Computed values

Within SevenNet-0 (machine-learned potential), LiLa2FeO6 (R-3) (remark: not the ground state) is found to have a volume of 11.7 Å³ per atom.

tetragonal PbVNO2 (#123) was studied in rSCAN, where its volume equals 11.5 Å³ per atom.

orthorhombic HfTiCu (#65) was studied in PET-OMat-S (machine-learned potential), where its volume equals 17.1 Å³ per atom.

monoclinic MgZnS2 (#6) was studied in r2SCAN, where its volume equals 21.0 Å³ per atom.

Within HISS, tetragonal Cu9Cd2Ge (#123) is found to have a volume of 13.5 Å³ per atom.

tetragonal PrAuAl3 (#107) was studied in HSE06, where its volume equals 20.3 Å³ per atom.

rhombohedral Co3PtCu (#160) (at 7.5 GPa) was studied in r2SCAN, where its volume equals 11.8 Å³ per atom.

orthorhombic InGaS3 (#36) (+1% uniaxial strain along [001]) was studied in PET-OMAD-S+D3(BJ) (machine-learned potential), where its volume equals 21.2 Å³ per atom.

Within HSE06, Li2PbSnS2Se2 (C2) is found to have a volume of 24.2 Å³ per atom.

Within TPSS, tetragonal TiCuAl2 (#123) is found to have a volume of 14.4 Å³ per atom.

Within r2SCAN, Ti7Mn2 (C2/m) (-0.8% biaxial strain in the (001) plane) is found to have a volume of 15.3 Å³ per atom.

Within mBEEF, Zr6FeGaSn (P-6) (-3% biaxial strain in the (0001) plane) is found to have a volume of 19.9 Å³ per atom.

Within PBEsol, tetragonal UCu4Al8 (#139) is found to have a volume of 14.9 Å³ per atom.

cubic SiCl4 (#217) (at 1.5 GPa) was studied in rVV10, where its volume equals 27.6 Å³ per atom.

Within r2SCAN, tetragonal Sc3TiPd4 (#139) is found to have a volume of 17.4 Å³ per atom.

trigonal IrGe4 (#152) (-3% biaxial strain in the (0001) plane) was studied in PET-OMat-S (machine-learned potential), where its volume equals 17.3 Å³ per atom.

Within r2SCAN, orthorhombic HfPt6Al (#38) is found to have a volume of 15.4 Å³ per atom.

Within MACE-MPA-0 (machine-learned potential), rhombohedral In2Al5P5As2 (#160) is found to have a volume of 23.0 Å³ per atom.

trigonal PtAg2CuAl4 (#156) was studied in r²SCAN-L, where its volume equals 16.1 Å³ per atom.

monoclinic Mg2ZnHgSe4 (#8) (+1% uniaxial strain along [100]) was studied in HSE06, where its volume equals 26.3 Å³ per atom.

triclinic C14H10N4O4 (#2) (-2.4% uniaxial strain along [100]) was studied in PET-MAD-S 1.6+D3(BJ) (machine-learned potential), where its volume equals 10.2 Å³ per atom. When unstrained C14H10N4O4 (P-1) is measured, the volume is 10.53 Å³/atom (298 K, diffraction).

Within mBEEF, tetragonal Ir2PtPd (#123) is found to have a volume of 14.0 Å³ per atom.

monoclinic Sn4SeS3Te4 (#8) was studied in rev-vdW-DF2, where its volume equals 28.0 Å³ per atom.

triclinic Mg3HgTi4N8 (#1) was studied in r2SCAN, where its volume equals 12.9 Å³ per atom.

Within LDA, tetragonal RbMnBi (#129) (remark: not the ground state) is found to have a volume of 31.2 Å³ per atom.

Within r2SCAN, orthorhombic Ti2Pb3 (#43) is found to have a volume of 23.7 Å³ per atom.

cubic Sr4Te3S (#221) was studied in r2SCAN, where its volume equals 35.5 Å³ per atom.

Within r²SCAN+rVV10, monoclinic C6H4BrNO3 (#14) (at 1 GPa) is found to have a volume of 10.8 Å³ per atom. Measurements on C6H4BrNO3 (P21/c) at ambient pressure find a volume of 12.58 Å³/atom (293 K, diffraction).

trigonal AuCo5Sn6 (#164) was studied in LDA (remark: doubtful), where its volume equals 16.9 Å³ per atom.

Sr2Fe2O5 (Pbcm) (+1.6% uniaxial strain along [010]) was studied in PBEsol, where its volume equals 12.9 Å³ per atom. Measurements on unstrained Sr2Fe2O5 (Ima2) find a volume of 13.57 Å³/atom (diffraction).

tetragonal LaCoPtSi2 (#129) was studied in PBEsol, where its volume equals 16.8 Å³ per atom.

Within LAK, tetragonal Ba3Sc2O7 (#139) is found to have a volume of 16.2 Å³ per atom.